First-principles data

Crystal  Symmetry  Method  Result  experiment
TlI-type tin monosulfide  -  vdW-DF-cx  mass density 5.36 g/cm³; energy relative to competing phases 9 meV/atom  SnS (herzenbergite, Pnma): density = 5.197 g/cm³ (calculated from X-ray cell)
Ba<sub>2</sub>B<sub>3</sub>S<sub>6</sub>Br  P-1  HSE06, of the electrons alone, at long wavelengths  linear birefringence 0.318; refractive index 1.932  -
intermetallic Ti<sub>2</sub>Nb<sub>2</sub>Hg  I4/mmm  GGA-PBEsol  ω<sub>ln</sub> 15.8 meV; intrinsic London penetration depth 54 nm; ξ<sub>clean</sub> 236 nm; relative spread of the superconducting gap Δ<sub>k</sub> across the Fermi surface 57 %; electron–phonon coupling constant times mean square phonon energy 204 meV²; depairing critical current density in the clean limit 15 MA/cm²  -
niobium nitride  R-3m  r2SCAN meta-GGA  cell volume per atom 10.7 Å^3/atom  NbN (Fm-3m): volume = 10.57 Å³/atom (diffraction)